| Formula | Space group | System | Method | Result | measured |
|---|---|---|---|---|---|
| K2BaMnV2O8 | P-3m1, No. 164 | ε_biax = +1% in the (11-20) plane | MACE-MPA-0 (machine-learned potential) | energy relative to the unstrained cell 1.032 meV/atom; mean in-plane stress, positive in tension 1.037 GPa | - |
| Rh-Ru compound RhRu7 | Fm-3m, No. 225 | - | r²SCAN | density of states within about 0.2 eV of the Fermi level 0.950 states/eV per atom | - |
| lutetium selenide LuSe5 | Cmcm, No. 63 | using the ScSe5 cell parameters | rev-vdW-DF2 | density of states within about 0.4 eV of the Fermi level 0.372 states/eV per atom | - |
| Zr-Ta-Nb compound Zr3TaNb8 | R3m, No. 160 | - | GGA-PBEsol | density of states within about 0.4 eV of the Fermi level 1.425 states/eV per atom | - |
| pentacene (C22H14) | P-1, No. 2 | - | SevenNet-0+D3(BJ) (machine-learned potential) | volume 8.8 Å³/atom | volume 9.94 Å³/atom (200 K, diffraction) |
| manganese palladium arsenide MnPd5As | P4/mmm, No. 123 | uud state | WC | magnetic moment 0.20 μB/atom | - |
| Mg2SnSi2O8 | C2/m | - | SevenNet-0 (machine-learned potential) | shear modulus (Hill average) 54.12 GPa; Young's modulus (Hill average) 144.8 GPa; Poisson's ratio (Hill average) 0.338; longitudinal speed of sound in a polycrystal 7.182 km/s; transverse speed of sound in a polycrystal 3.550 km/s; elastic Debye temperature 542.6 K | - |
| C10H20N6NiO8S2 | P-1 | at 0.5 GPa | rVV10 | lattice constant a 6.362 Å; lattice constant b 8.239 Å; lattice constant c 8.889 Å; density 1.887 g/cm³; mean distance to the nearest neighbour 1.166 Å; shortest distance from S to its first shell of neighbours 1.734 Å | C10H20N6NiO8S2 (P-1): a = 6.389, b = 8.488, c = 8.948 Å (293 K, X-ray diffraction, on the paper's own axes) |